First-principles data

| Formula | Space group | Case | Theory | Remark | Result | experiment |
|---|---|---|---|---|---|---|
| MgZn2Te3 | P-3m1 | - | r²SCAN | - | density 6.082 g/cm³; mean distance to the nearest neighbour 2.894 Å; lattice constant a 4.098 Å; lattice constant c 20.20 Å; mean distance from the Te site to its 6 nearest neighbours 2.904 Å | - |
| Al₂CLa₂Mn₂ | No. 12 | - | BLYP | - | net magnetic moment 0.58 μB/atom | - |
| Ir₇Ni | No. 225 | - | PET-OMat-S (machine-learned potential) | - | longitudinal speed of sound in a polycrystal 5.139 km/s; transverse speed of sound in a polycrystal 2.920 km/s; elastic Debye temperature 399.4 K | - |
| In4Al2P3As3 | P3m1 | - | GFN1-xTB (tight binding) | - | volume 24.8 Å³/atom | - |
| MnTe2 | P63mc | - | optB86b-vdW+SOC | - | theoretical band gap 0.00 eV | - |
| MgLi2SnS4 | P-42m | - | HSE06 | - | density 2.688 g/cm³; mean distance to the nearest neighbour 2.416 Å; lattice constant a 5.549 Å; mean distance from the Li site to its 4 nearest neighbours 2.430 Å | - |
| CrFe2AuN | P4/mmm | - | PET-OMat-S (machine-learned potential) | - | bulk modulus 78 GPa | - |
| anatase TiO2 | I41/amd | -1% uniaxial strain along [100] | GFN1-xTB (tight binding) | - | volume 10.2 Å³/atom | unstrained TiO2 (I41/amd): volume = 11.17 Å³/atom (diffraction) |
| Al₄Cu₃Pt₉ | No. 38 | - | EAM (force field) | doubtful: it relaxed to a cell whose proportions differ from the given one's by over 8% | lowest optical phonon at the zone centre (negative if imaginary) 70.45 cm⁻¹ | - |
| GeS₃Sr₂ | No. 15 | - | PBEsol | - | volume 24.8 Å³/atom | - |
| Ge₄NiPd₅ | No. 6 | +0.75% uniaxial strain along [100] | r²SCAN | - | volume 15.6 Å³/atom | - |
| C₂PSeZr₄ | No. 187 | on the lattice of Ti4C2PSe | r²SCAN | - | density of states within about 0.2 eV of the Fermi level 0.321 states/eV per atom; shear modulus (Hill average) 181.4 GPa; Young's modulus (Hill average) 470.0 GPa; elastic constant C11 531.3 GPa; elastic constant C12 263.8 GPa; elastic constant C13 315.2 GPa | - |
| AsBrTe | No. 12 | - | LAK | - | mean electron effective mass 0.27 m_e | - |
| O₈Sr₃Ta₂ | No. 166 | - | MACE-MPA-0 (machine-learned potential) | - | volume 16.5 Å³/atom | - |
| Ag3VO4 | Imm2 | - | HSE06 | - | theoretical band gap 1.61 eV | - |
| tetragonal rutile vanadium dioxide | - | +2.25% shear strain between [110] and [001] | MS2 | - | density of states within about 0.2 eV of the Fermi level 0.357 states/eV per atom; spin polarisation near the Fermi level 100 %; largest spin moment on one atom 1.098 μB | - |
| CH4N2O | P21212 | at 1 GPa | rVV10 | - | lattice constant c 4.685 Å; density 1.632 g/cm³; mean distance to the nearest neighbour 1.084 Å; shortest distance from N to its first shell of neighbours 1.020 Å; longest distance from N to its first shell of neighbours 1.020 Å | - |
| CdPbSTe | No. 160 | - | AM05 | doubtful: it includes the strain energy of another functional's geometry | formation energy -0.41 eV/atom | - |
| CCa₂O₄ | No. 62 | on the lattice of Ca2SiO4 | PBEsol | - | hole mass (harmonic mean over directions) 2.289 m_e | - |
| GST124 | No. 160 | -1.2% uniaxial strain along [11-20] | r2SCAN+rVV10 | - | energy relative to the unstrained cell 0.907 meV/atom; uniaxial stress, positive in tension -0.748 GPa | - |
| C₈H₁₈N₄O₆ | No. 14 | at 0.5 GPa | r2SCAN+D3(BJ) | - | volume 7.8 Å³/atom | C8H18N4O6 (P21/c) at ambient pressure: volume = 9.10 Å³/atom (300 K, diffraction) |
| HfSe₆SnZr | No. 148 | R-3 order with 100% unlike pairs | MACE-MPA-0 (machine-learned potential) | doubtful: it includes the strain energy of another functional's geometry | energy relative to the R3 order -0.291 meV/atom | - |
| Fe2Rh8Zn2SnPb3 | I4/mmm | +1.6% uniaxial strain along [001] | PBEsol | - | volume 15.3 Å³/atom | - |
| V2AlC | R-3m | - | HSE06 | - | theoretical band gap 0.00 eV | V2AlC (MAX phase, P63/mmc): band gap = 0 eV (a metal, no gap) |
| Pt₃Sb₂Zn | No. 63 | - | SOGGA11 | - | volume 19.5 Å³/atom | - |
| O₂Pb₂Se₂Zr | No. 139 | - | LDA | - | theoretical band gap 1.08 eV | - |
| NO₂Zr₆ | No. 162 | on the lattice of Zr6C2N | r²SCAN | - | bulk modulus 136 GPa | - |
| B₂FePt | No. 38 | on the lattice of FeCoB2 | AM05 | - | net magnetic moment 0.13 μB/atom | - |
| C6H4F4Br2P2 | P-1 | at 4.5 GPa | HSE06+D3 | - | theoretical smallest direct gap 3.669 eV | - |
| Ca2MgO3 | P-3m1 | - | evGW0@r2SCAN | - | theoretical smallest direct gap 6.899 eV | - |
| Na3BrI2 | Cm | P1 order | MVS | doubtful | hole mass (harmonic mean over directions) 1.587 m_e | - |
| Co₂Si₂Zr | No. 139 | - | HSE12s | - | theoretical band gap 0.00 eV | - |